Sc5ZrAu4 [P4/mmm] by PBEsol => atomic volume 19.6 Å³ per atom
InSc$_2$Mg [#47], (1 1 0) facet, 10.3 Å film by r2SCAN+SOC => N(E) within ~0.2 eV of E$_F$ 1.204 states/eV per atom
ordered PbS$_{0.75}$Se$_{0.25}$ [#11], (0 1 0) facet, 4.2 Å film by HISS+SOC => CBM depth below vacuum 3.34 eV
Al$_5$Ti [#12], Ga$_\text{Al}$ center (site 1 of 3), 1 in 30 by BEEF-vdW (remark: doubtful: it includes the strain energy of another functional's geometry) => ΔE$_{sub}$ 0.19 eV
Au$_2$Ho [#139], (0 0 1) facet, 4.5 Å film by PBEsol (remark: doubtful) => average nearest-neighbour interatomic distance 3.026 angstrom, smallest interatomic separation 3.026 angstrom
TaAlTiNaO$_6$ [#146] by N12 => net spin moment 0.10 μB per atom
Al$_7$Ag$_3$ [#12], (1 1 0) facet, 5.8 Å film by HSEsol => theoretical band gap 0.00 eV
PbZrO$_4$ [#88] by PBEsol => effective mass of electrons 0.36 mₑ
Pt$_2$Ta, slab cut parallel to the (001) plane, about 8 Å thick ({11-20} on the underlying hexagonal axes), with V for the outermost Ta by r2SCAN => theoretical band gap 0.00 eV
CoLa$_2$Ba [#166], (11$\bar{2}$0) facet, 6.0 Å film by PBEsol => WF 2.47 eV
SnAg$_2$MgTe$_4$ [#82], Cd$_\text{Ag}$ center (site 2 of 2), 1 in 8 by HSE06 => theoretical HOMO-LUMO energy gap ΔE$_{HL}$ 0.000 eV
Ag5In [R3m], Hg substituting for In, 1 in 4 by GAM (remark: doubtful: it includes the strain energy of another functional's geometry) => ΔE$_{sub}$ 0.49 eV
CoTa$_2$ [#140], Mg$_\text{Co}$ center, 1 in 8 by PBEsol => ΔE$_{sub}$ 3.36 eV
AgBC4N4 [P-43m] by B1WC => theoretical widest gap in the density of states around E$_F$ 5.877 eV, theoretical HOMO-LUMO energy gap ΔE$_{HL}$ 5.877 eV
CuCaBaO$_3$ [#12], (1 0 0) facet, 18.6 Å film by r2SCAN+D3(BJ)-ATM (remark: doubtful) => WF 1.85 eV
Pd$_5$V [#65], (0 1 0) facet, 17.1 Å film by PBEsol => N(E) within ~0.2 eV of E$_F$ 1.007 states/eV per atom, spin polarization near the Fermi level 26.39 %, largest single-site spin moment (m$_{max}$) 0.580 Bohr magnetons
AlRuNbMg [#216] by WC => effective mass of electrons 0.29 mₑ
Ni$_4$PtZr [#216], N$_\text{i}^{0}$ center, 24-atom cell, from the pure elements by MACE-MPA-0 (machine-learned potential) (remark: doubtful) => formation enthalpy 0.99 eV
Mg$_6$Se$_2$STe$_3$ [#157] by PBEsol => effective mass of electrons 0.21 mₑ
SnGeC4Si2 [I-4] by PBEsol => C44 188.5 GPa, formation energy referenced to the I$\bar{4}$ phases of SnGe$_5$Si$_2$ and SnC$_5$Si$_2$ -210.9 meV atom⁻¹, Voigt-Reuss-Hill Poisson ratio ν$_{VRH}$ 0.196, empirical Vickers hardness estimate 21.89 GPa, polycrystalline longitudinal sound velocity 8.652 km s⁻¹, v$_t$ (polycrystal) 5.321 km s⁻¹
RuI$_3$ [#162], 2D sheet, 2 layers by HSE06+D3(BJ) (remark: doubtful) => theoretical band gap 0.90 eV
Nb$_4$MgO$_{10}$ [#1], Ti$_\text{Nb}$ center (site 4 of 4), 1 in 8 by AM05 => ΔE$_{sub}$ -1.33 eV
PdPt$_2$Ti$_2$ [#127], V$_\text{Ti}^{0}$ center, 30-atom cell by LDA => N(E) within ~0.4 eV of E$_F$ 0.781 states/eV per atom
SnInMg$_2$Sr [#107], Na$_\text{Sr}$ center, 1 in 9 by r2SCAN+SOC => N(E) within ~0.4 eV of E$_F$ 0.242 states/eV per atom
PtNbGe [#11], (0 1 0) facet, 3.9 Å film by r2SCAN => WF 4.55 eV
TaTi$_3$C [#12], V$_\text{C}^{0}$ center, 30-atom cell, from the pure elements by r2SCAN+SOC (remark: doubtful: it includes the strain energy of another functional's geometry) => formation enthalpy 2.43 eV
MgCa$_3$O$_4$ [#65], S$_\text{O}$ center (next to 5 Ca and 1 Mg), 1 in 16 by HSE06 => theoretical widest gap in the density of states around E$_F$ 5.032 eV, theoretical HOMO-LUMO energy gap ΔE$_{HL}$ 5.032 eV
NbNiAl2 [P4/mmm], (110) surface, 10.1 Å film by HSE06 => WF 4.42 eV
MnFe3Co [Cm] by r2SCAN => N(E) within ~0.2 eV of E$_F$ 0.515 states/eV per atom, spin polarization near the Fermi level -47.13 %, largest single-site spin moment (m$_{max}$) 3.507 Bohr magnetons
NiC$_4$N$_2$H$_8$O$_4$ [#12] by r2SCAN+rVV10 => atomic volume 8.2 Å³ per atom [observed: volume 8.53 Å³/atom (293 K, diffraction)]
AgCuK$_4$Cs$_6$Sb$_4$ [#10] by SevenNet-0 (machine-learned potential) => shear modulus (VRH average) 6.69 GPa, E$_{Hill}$ 17.27 GPa, highest Γ-point phonon frequency of the simulation cell 211.0 cm⁻¹, formation energy referenced to the R$\bar{3}$m phases of Cs$_3$K$_2$AgSb$_2$ and Cs$_3$K$_2$CuSb$_2$ -0.535 meV atom⁻¹, Voigt-Reuss-Hill Poisson ratio ν$_{VRH}$ 0.291, polycrystalline longitudinal sound velocity 2.405 km s⁻¹
MoTi$_2$Ge$_2$Si$_4$ [#21], (0 0 1) facet, 13.1 Å film by r2SCAN => WF 3.74 eV